DFT results

## UHfTa2C4 in P63/mmc
PBE results
largest atomic moment: 0.56 μB
magnetisation: 0.09 T
size of the spin polarisation at Fermi level: 37 %
lead of parallel spins over the best other order: 3 meV per magnetic atom

## Ni2In-type MnPtGa
PBE results
density: 11.75 g/cm³
energy above competing phases: 12 meV/atom
cohesive energy: 4.45 eV/atom
states at Fermi level: 0.54 per eV per atom

## Ti7O10 in Cm
r2SCAN+U results
volume: 11 Å³ per atom

## V4TeS8Br4 in Pmmn
r2SCAN+rVV10 results
density: 3.43 g/cm³
energy above competing phases: 66 meV/atom
cohesive energy: 3.93 eV/atom

## Na3AuS2 in R-3c
HSE06 results
theoretical band gap: 3.5 eV

## Li4Ba3Sn2N6 in C2/m
r2SCANh results
formation energy: -0.5 eV per atom

## TiVH4 in P4/mmm, no spin
r2SCAN results
formation energy: -0.4 eV per atom

## Hf2Au in I4/mmm
PBE results
shear modulus: 59 GPa
Young's modulus: 154 GPa

## Cs3MnI5 in I4/mcm
r2SCAN+U+rVV10 results
formation energy: -1.5 eV per atom

## Lu7Cr5O18 in P21/c
r2SCAN+U results
magnetic moment: 0.0 μB per atom

## Ta3MoB2 in Fmm2
PBE results
formation energy: -0.5 eV per atom

## Cs2NiO3 in Cmcm
r2SCAN+U results
formation energy: -1.1 eV per atom

## K2W3Mo3Te6 in Pm
r2SCAN+rVV10 results
shear modulus: 23 GPa
Young's modulus: 57 GPa

## LiRhRuI6 in P312, no spin
r2SCAN+rVV10 results
density: 6.03 g/cm³
cohesive energy: 2.96 eV/atom

## Cu2Ti3O7 in P-1
HSE06 results
theoretical band gap: 1.8 eV

## Mn2O3 (manganese sesquioxide) in C2/c
r2SCAN+U results
volume: 10 Å³ per atom
experimental value: Mn2O3 (Ia-3): volume = 10.48 Å³/atom (diffraction)

## CrBr2F2 in Cmmm
r2SCAN+rVV10 results
theoretical band gap: 0.2 eV

## EuZnH4 in I41/a
r2SCAN results
formation energy: -0.4 eV per atom

## ZrFeNi4 in F-43m
r2SCAN results
density: 8.42 g/cm³
energy above competing phases: 65 meV/atom
cohesive energy: 5.09 eV/atom
states at Fermi level: 0.47 per eV per atom

## Tm2WO6 in P42/mnm
PBE results
density: 8.56 g/cm³
energy above competing phases: 61 meV/atom

## TlS (thallium monosulfide) in R3m
r2SCAN results
volume: 25 Å³ per atom
experimental value: TlS (I4/mcm): volume = 25.76 Å³/atom (diffraction)

## NaScHfO4 in Amm2
r2SCAN results
formation energy: -3.3 eV per atom

## LiAlB4 in P6/mmm
r2SCAN results
magnetic moment: 0.0 μB per atom

## Pd3Pb2S2 in I213
r2SCAN results
formation energy: -0.5 eV per atom

## K2SnAs2S6 in P-3
r2SCAN results
volume: 26 Å³ per atom
experimental value: volume = 25.59 Å³/atom (293 K, diffraction)

## SbTe2 in C2/m
r2SCAN+rVV10 results
theoretical least direct gap: 0.59 eV

## Cs3OCl in R-3
r2SCAN results
density: 3.87 g/cm³
energy above competing phases: 33 meV/atom
cohesive energy: 2.79 eV/atom

## Tl3SnS4 in I-43m
r2SCAN results
formation energy: -0.4 eV per atom

## Lu3CuAu2In3 in P-62m
r2SCAN results
volume: 21 Å³ per atom

## Al2B2C in P63/mmc
r2SCAN results
magnetic moment: 0.0 μB per atom

## AuCN (gold cyanide) in P6mm
r2SCAN+rVV10 results
density: 7.62 g/cm³
energy above competing phases: 396 meV/atom
cohesive energy: 5.06 eV/atom
experimental value: density = 7.12 g/cm³ (298 K)

## RhIn3 in P42/mnm
r2SCAN results
volume: 22 Å³ per atom